Calculated properties

Calculations on Cu2Sb-type MnAlGe [P4/nmm] (-0.5% uniaxial strain parallel to [100]) with PET-OMat-S (machine-learned potential) yield a volume of 14.8 Å³ per atom. In experiments on unstrained MnAlGe (P4/nmm), the volume is 15.15 Å³/atom (diffraction).
Calculations on chalcopyrite CuBSe2 [I-42d] with DFT-HSE06 yield a volume of 17.0 Å³ per atom.
With DFT-HSE06, we obtain for tetragonal Hf2RuGe2 [P4/mbm] a volume of 17.0 Å³ per atom.
With DFT-PBEsol, we obtain for trigonal TlMgSbBr6 [P312] a volume of 33.9 Å³ per atom.